La4Ni3O12 (No. 148); r2SCAN+U (remark: the magnetic order is undecided); site magnetic moment (max.) 0.55 μ_B; saturation magnetization 0.00 T; energy advantage of parallel spin alignment over the best alternative arrangement 1 meV per magnetic atom
Mn3Pt (No. 194); r2SCAN; density 10.27 g/cm^3; energy of cohesion 4.30 eV/atom; electronic DOS g(E_F) 0.478 per eV per atom
RbLuSe2 (P63/mmc); r2SCAN; formation energy -1.93 eV/atom
PbCdBr4 (No. 166); HSE06+D3; computed smallest direct gap 3.34 eV; density 5.75 g/cm^3; energy above the convex hull of competing phases 47 meV per atom
CoRh3 (P63/mmc); r2SCAN; formation energy 0.00 eV/atom
MnBO3 (No. 15); r2SCAN+U; site magnetic moment (max.) 3.42 μ_B; saturation magnetization 1.02 T; energy advantage of parallel spin alignment over the best alternative arrangement 8.5 meV per magnetic atom
ThTa2N4 (No. 25); r2SCAN; magnetic moment 0.00 μ_B/atom
Ba3Mn5O8 (No. 1); r2SCAN+U; density 5.15 g/cm^3
TiCo2Ni (No. 123), kelvin: 600; PBEsol+DMFT at 600 K; magnetic-ion share of the DMFT DOS at the gap edge where that share is smaller (0 if gapless or if a wide band sets the gap) 0.0 %
anosovite-type Ta3N5; r2SCANh; magnetic moment 0.00 μ_B/atom
Na3P (Fm-3m); HSE06; atomic volume 20.7 Å³ per atom [experiment: Na3P (P63/mmc): volume = 23.32 Å³/atom (165 K, diffraction)]
KCuCd3S4 (Cm); r2SCAN; formation energy -0.80 eV/atom
CsRhF4 (No. 140); r2SCAN; formation energy -2.27 eV/atom
Li2CaBeF6 (No. 22); r2SCAN0; atomic volume 11.2 Å³ per atom
rhombohedral BS; r2SCAN+rVV10; rigidity modulus 48.4 GPa; Young's modulus E 114 GPa
LuSc2Hf6 (No. 63); r2SCAN; computed bandgap 0.00 eV
Cs2InGaBr6 (Fm-3m); an optimally tuned hybrid with spin-orbit coupling; computed bandgap 2.13 eV
KMoF5 (No. 123); PBE; site magnetic moment (max.) 1.00 μ_B; saturation magnetization 0.00 T; energy advantage of parallel spin alignment over the best alternative arrangement -82 meV per magnetic atom
NiFeSnS4 (P2/m); r2SCAN; computed bandgap 0.22 eV
PaUTe8 (P4/mcc); r2SCAN (remark: the magnetic order is undecided); magnetic moment 0.00 μ_B/atom
BiNb2S4 (P-3m1); r2SCAN+rVV10; atomic volume 19.9 Å³ per atom
Cs2O (No. 225); AFQMC on cohesion (with the RPA's size correction); AFQMC atomization energy per atom 2.52 eV/atom; correlation share of E_coh 71 % [experiment: Cs2O (R-3m): cohesive energy = 723 kJ/mol (atomization energy of the solid, per formula unit)]
ordered Cs0.5Rb0.5CuCl3 (No. 13); r2SCAN+rVV10; site magnetic moment (max.) 0.58 μ_B; saturation magnetization 0.00 T; energy advantage of parallel spin alignment over the best alternative arrangement -3 meV per magnetic atom
HgPt2I6 (No. 14), nonmagnetic calculation; r2SCAN+rVV10; density 6.76 g/cm^3; energy of cohesion 2.59 eV/atom
PrPd2O4 (I41/a); PBE; density 7.58 g/cm^3; energy above the convex hull of competing phases -53 meV per atom
ordered CsBa0.5Ca0.5Cl3 (No. 225); r2SCAN+rVV10; computed smallest direct gap 5.66 eV
Hg3SeS2 (No. 5); r2SCAN+D4; computed bandgap 1.45 eV
double perovskite BaYMn2O6 (No. 12); r2SCAN; density 6.24 g/cm^3; energy above the convex hull of competing phases 57 meV per atom; energy of cohesion 5.74 eV/atom; electronic DOS g(E_F) 0.13 per eV per atom
orthorhombic MnFeP (Pnma); r2SCAN; density 6.78 g/cm^3; energy above the convex hull of competing phases 36 meV per atom; energy of cohesion 4.26 eV/atom; electronic DOS g(E_F) 0.19 per eV per atom
V4Co2Ni3Si3 (No. 38); r2SCAN; magnetic moment 0.05 μ_B/atom
HfFe (No. 221); r2SCAN; density 12.66 g/cm^3; energy above the convex hull of competing phases 61 meV per atom; energy of cohesion 5.64 eV/atom; electronic DOS g(E_F) 0.34 per eV per atom
calcite-type GaBO3 (R-3c); G0W0 with the Bethe-Salpeter equation (from r2SCAN); computed G0W0+BSE optical gap 6.75 eV; lowest G₀W₀-BSE excitation energy at Q = 0 6.75 eV; computed exciton binding energy included in the optical gap 0.51 eV